Cs5Hg19 (I4/m): calculated and measured properties

Lattice constant a: calculated: r²SCAN 12.05 Å | experiment: 11.803 Å
Volume: calculated: r²SCAN 33.45 Å³/atom; r²SCAN+rVV10 31.51 Å³/atom | experiment: 31.39 Å³/atom (diffraction)
Lattice constant c: calculated: r²SCAN 11.08 Å | experiment: 10.814 Å (diffraction)